With WC, we obtain for hexagonal GeMgSb2Zn in P-6m2, No. 187 (pressurized to 1.5 GPa) a density of states within about 0.2 eV of the Fermi energy of 0.356 states/eV per atom.
With PBE+D3(BJ), we obtain for trigonal GaIn3Se4 in P3m1, No. 156 a calculated minimum direct band gap of 0.319 eV.
Calculations on VC in P-6m2 with WC yield a density of states within about 0.2 eV of the Fermi energy of 0.866 states/eV per atom, a mean carrier speed at the Fermi energy of 2.539 10⁵ m/s, a spin polarisation in the vicinity of the Fermi level of -9.37 % and a largest local spin magnetic moment μ_spin of 0.445 μB.
With PBEsol, we obtain for tetragonal Ge2Pt5Si3 in P4/mmm, No. 123 a density of states within about 0.2 eV of the Fermi energy of 0.388 states/eV per atom.
With PET-MAD-S 1.6 (machine-learned potential), we obtain for a nanosheet of Hf2S3Se3Sn (strained +3% along both in-plane axes) a strain energy of 17.20 meV per atom and an average in-plane stress σ_2D (+ tensile, − compressive) of 2.182 N/m.
Calculations on cubic Li2NbO6Ta in Fm-3m, No. 225 with mBJ (remark: doubtful) yield a harmonic mean of the directional hole effective masses of 1.841 m_0.
Calculations on orthorhombic NbO4Sb in Pnna, No. 52 with PBEsol yield an atomic volume of 13.6 Å³ per atom. In the lab, NbO4Sb (Pna21) shows a volume of 13.47 Å³/atom (diffraction).
With r²SCAN, we obtain for monoclinic GeNb3Pt3Si2Sn in Pm, No. 6 an atomic volume of 17.5 Å³ per atom.